Computed values

Task: estimate the PBEsol result for ordered In₀.₅Al₀.₅As (space group P3m1, #156).
Answer: volume per atom 25.5 Å3/atom

Task: estimate the PBE result for F₃Lu (space group P3̄c1, #165).
Answer: volume per atom 11.4 Å3/atom

Task: estimate the PBEsol result for ordered InTe₀.₅S₀.₅ (space group Pmn2₁, #31).
Answer: volume per atom 27.1 Å3/atom

Q: What does r²SCAN give for ordered Na₀.₅Li₀.₅MgF₃ (space group Amm2, #38)?
A: The volume per atom is 10.4 Å3/atom.

Task: estimate the PET-OMat-S (machine-learned potential) result for Ge₂MoSi₄W₂ (space group C2, #5).
Answer: volume per atom 14.2 Å3/atom

Q: What does PBEsol give for Cu₄Pt (space group R3̄m, #166)?
A: The volume per atom is 12.3 Å3/atom.

When MgLa (Pm-3m) is measured, the volume is 31.05 Å³/atom (diffraction).
Task: estimate the MACE-MPA-0 (machine-learned potential) result for B2 MgLa (space group Pm-3m).
Answer: volume per atom 31.2 Å3/atom

Task: estimate the PBEsol result for CuAu-type In₀.₅Ga₀.₅P.
Answer: volume per atom 22.7 Å3/atom

Task: estimate the PBE result for SiGeN2O (space group Cc).
Answer: volume per atom 13.2 Å3/atom

Task: estimate the PBEsol result for Be₃SSe₃Te₂Zn₃ (space group P31m, #157).
Answer: volume per atom 20.8 Å3/atom

Q: What does LDA give for ordered Zr₀.₇₅Ti₀.₂₅O₂ (space group I4̄2m, #121)?
A: The volume per atom is 10.6 Å3/atom.

Task: estimate the MACE-MPA-0 (machine-learned potential) result for Mg₆S₂Se₃Te (space group Pm, #6).
Answer: volume per atom 27.0 Å3/atom

Q: What does rev-vdW-DF2 give for TiFeCl6 (space group R3)?
A: The volume per atom is 22.5 Å3/atom.

Measurements on YNbO4 (C2/c) find a volume of 12.22 Å³/atom (diffraction).
Q: What does PET-OMat-S (machine-learned potential) give for fergusonite YNbO4 (space group C2/c)?
A: The volume per atom is 12.7 Å3/atom.

Q: What does PBE give for KLi₄O₅Ta (space group P1̄, #2)?
A: The volume per atom is 11.1 Å3/atom.

Task: estimate the SevenNet-0 (machine-learned potential) result for ordered BaZr₀.₅Ti₀.₅O₃ (space group P4/mmm, #123).
Answer: volume per atom 14.3 Å3/atom